First-principles data

Within DFT (LDA), the B2 YIr (110) surface (14.3 Å film) (remark: doubtful) is found to have an electronic DOS in a window of about ±0.2 eV centered on the Fermi energy of 0.588 states/eV per atom. Within HSE06@PBE, the cubic cadmium fluoride (111) surface (12.5 Å film) is found to have a computed min. direct gap of 5.478 eV. Experimentally, bulk CdF2 (Fm-3m) has a smallest direct gap of 8.7 eV. tetragonal Zn3SeTe2 (space group I-4m2) was studied in PBEsol+D3(BJ), where its computed max. energy gap near E_F equals 1.230 eV and its computed energy separation between the highest filled and lowest empty states equals 1.230 eV. A neutral Zn vacancy (site 2 of 2) in MgZnO2 (space group P3m1) (32-atom cell) was studied in WC (remark: doubtful: the moment doesn't fit the electron count, so bands are partly filled on this k-mesh), where its total spin moment m_s of the cell equals 1.828 μB and its highest spin moment of any atom equals 0.362 μB. Within DFT-PBEsol, TiCuAl3 (space group P3m1) is found to have an electronic DOS in a window of about ±0.2 eV centered on the Fermi energy of 0.606 states/eV per atom, a shear modulus (VRH average) of 49.40 GPa, a polycrystalline Young's modulus (Hill) of 127.4 GPa, a second-order elastic constant C11 of 163.4 GPa, a second-order elastic constant C12 of 77.99 GPa and a second-order elastic constant C13 of 56.85 GPa. Within DFT (LDA), the (001) surface of PtNi3 (space group C2/m) (8.5 Å film) is found to have a net spin moment of 0.6 Bohr magnetons per atom. Within DFT-PBEsol, N_O (next to 2 Hf) in tetragonal HZO (space group P-4m2) (under -1% of biaxial strain in the (001) plane, 25% N) is found to have a lattice parameter a of 3.533 angstrom, a c lattice constant of 5.199 angstrom, a doped-site bond distance d_avg, averaged over the 2 nearest neighbours of 2.180 angstrom and a volumetric strain based on volume per atom of 0.211 %. C_i[0] in rhombohedral SnSi3C4 (space group R3m) (32-atom cell, from the pure elements) was studied in SevenNet-0 (machine-learned potential), where its formation enthalpy equals 2.8 eV. Within DFT-PBEsol, the rhombohedral CsCd4P3 (11-20) surface (space group R-3m) (10.9 Å film) (remark: doubtful: the gap is so narrow that the bands may be crossed or inverted) is found to have a computed band gap E_g of 0.1 eV. the rock-salt vanadium carbide (001) surface (12.3 Å film) was studied in DFT-PBEsol, where its electronic DOS in a window of about ±0.2 eV centered on the Fermi energy equals 0.541 states/eV per atom. Hf_Ti (site 1 of 3) in orthorhombic NbTi3Si4 (space group Pmmm) (under +1% of biaxial strain in the (001) plane (on the ordered crystal's own axes), 8.33% Hf) was studied in PW91, where its electronic DOS in a window of about ±0.4 eV centered on the Fermi energy equals 0.604 states/eV per atom. Within DFT-r2SCAN, V_Cl[0] in cubic CsRbPdCl6 (space group F-43m) (36-atom cell, from the pure elements) is found to have a formation enthalpy of 1.1 eV. Within DFT-PBE, the trigonal GaAlN2 (11-20) surface (space group P3m1) (6.3 Å film) is found to have an ionization energy of 5.8 eV. Within DFT-PBE, the hexagonal indium nitride (11-20) surface (9.0 Å film) is found to have an electron affinity of 4.9 eV. In the lab, InN (P63mc) shows an electron affinity of 5.8 eV (approximate value). the M-type lutetium tantalate (010) surface (10.9 Å film) was studied in HSE06@PBE, where its ionization energy equals 8.5 eV. the trigonal GaBNSb (11-20) surface (space group P3m1) (5.2 Å film) was studied in PET-OMAD-S (machine-learned potential), where its surface energy equals 0.4 J/m².